Within HSE12s, Ga5PBi3Sb (space group R3m) is found to have an average DOS within approximately ±0.2 eV of the Fermi level of 0.042 states/eV per atom.
Within GGA-PBEsol, tetragonal copper indium aluminum selenide Cu₂InAlSe₄ (space group I-4) is found to have a ρ of 5.347 g/cm³, an average nearest-neighbour interatomic distance of 2.423 angstrom, a unit-cell parameter a of 5.663 angstrom, a cell length c of 11.32 angstrom and a mean bond length between the Al site and its 4 nearest neighbours of 2.419 angstrom.
rhombohedral PbTlTeI (space group R3m) was studied in GGA-PBEsol (remark: doubtful), where its average ε∞ equals 11.21 and its long-wavelength refractive index n∞ averaged over polarisation directions equals 3.349.
monoclinic Al₃Zr₆CN₂ (space group C2/m) was studied in HSE (remark: without LO-TO splitting), where its ω_max(Γ) equals 616 1/cm.
MgZn3S4 (space group P3m1) was studied in GW (G₀W₀@r2SCAN), where its calculated Eg^dir equals 3.818 eV. When Zn0.75Mg0.25S (alloy, P63mc) is measured, the band gap is 3.95 eV (film, 300 K, optical transmission).
Within HSE06+D3, HfSeH2 (space group R-3m) is found to have a lowest q = 0 optical phonon frequency ν_opt (minus sign if imaginary) of 44.17 1/cm.
Within GGA-PBEsol, Sr5Ga (space group P4/mmm) is found to have a (ρλ)_ab of 31.41 10⁻¹⁶ Ω m², a product of resistivity and electron mean free path along the c direction of 74.03 10⁻¹⁶ Ω m², a VRH Poisson's ratio of 0.234, a longitudinal sound velocity vl (polycrystalline) of 3.071 km/s, a polycrystalline transverse sound velocity of 1.809 km/s and a Debye temperature ΘD from the average sound velocity of 169.9 K.
Within GGA-PBEsol, rhombohedral hafnium zirconium nitride Hf₃ZrN₃ (space group R3m) is found to have an E_f of -1.63 eV atom⁻¹.
orthorhombic ZrRhNiCu intermetallic (space group Pmmm) was studied in r²SCAN, where its distance from Rh to its farthest first-shell neighbor equals 2.787 angstrom.
Na4AuIBrCl (space group P2/m) (-1.6% uniaxial strain along [001]) was studied in r²SCAN, where its lowest q = 0 optical phonon frequency ν_opt (minus sign if imaginary) equals 37.13 1/cm, its average ε∞ equals 3.460 and its long-wavelength refractive index n∞ averaged over polarisation directions equals 1.860.
Within LDA+SOC, cubic francium sodium aluminum fluoride Fr₂NaAlF₆ (space group Fm-3m) is found to have an electron effective mass of 0.38 m0.
hexagonal lanthanum indate (LaInO₃) (space group P6₃/mmc) was studied in B1WC, where its calculated electronic band gap equals 3.51 eV.
Within r²SCAN, Ti3W3Al2C4 (space group P-3m1) is found to have a volume of 12.5 A^3/atom.
Within MACE-MPA-0 (machine-learned potential), trigonal PtPd₂ intermetallic (space group P-3m1) is found to have a volume of 15.5 A^3/atom.
Ra3SrO4 (space group Cmmm) was studied in r2SCAN+D4, where its lowest q = 0 optical phonon frequency ν_opt (minus sign if imaginary) equals -58.05 1/cm, its average ε∞ equals 3.890 and its long-wavelength refractive index n∞ averaged over polarisation directions equals 1.972.
Within r²SCAN, tetragonal MgZrRh intermetallic (space group P4/nmm) is found to have an ab-plane electron-phonon resistivity at room temperature of 20.80 μΩ cm, a ρc (phonon-limited, 300 K) of 38.24 μΩ cm, a λep of 0.312 and an electronic mean free path at room temperature of 8.498 nm.
Within r²SCAN, monoclinic strontium zinc platinum oxide SrZnPtO₄ (space group P2/m) (remark: doubtful) is found to have a directional harmonic mean hole mass ⟨1/mh*⟩⁻¹ of 1.128 m0.
monoclinic Pb₃Sn₃S₂Se₄ (space group C2) (+1% biaxial strain in the (010) plane) was studied in TPSSh, where its calculated electronic band gap equals 0.36 eV.
trigonal Sr₃SSe₂ (space group P-3m1) (at 1 GPa) was studied in r²SCAN, where its lowest q = 0 optical phonon frequency ν_opt (minus sign if imaginary) equals 82.85 1/cm, its average ε∞ equals 4.598, its long-wavelength refractive index n∞ averaged over polarisation directions equals 2.144 and its ne − no equals -0.003.
orthorhombic Lu₄S₃O₄ (space group Amm2) was studied in SCAN+rVV10, where its volume equals 15.6 A^3/atom.
Ga3P2As (space group P-4m2) (on the lattice of In3P2As) was studied in r²SCAN, where its average nearest-neighbour interatomic distance equals 2.577 angstrom and its mean bond length between the Ga site and its 4 nearest neighbours equals 2.587 angstrom.
2H-vanadium ditelluride (space group P6₃/mmc) was studied in rVV10, where its lowest q = 0 optical phonon frequency ν_opt (minus sign if imaginary) equals 22.75 1/cm.
orthorhombic HfTaMo₄ intermetallic (space group Cmmm) was studied in PET-MAD-S 1.6 (machine-learned potential), where its bulk modulus B equals 176 GPa.
Within r2SCAN+rVV10, rhombohedral Cd₅SSe₃Te (space group R3m) is found to have an electron effective mass of 0.09 m0.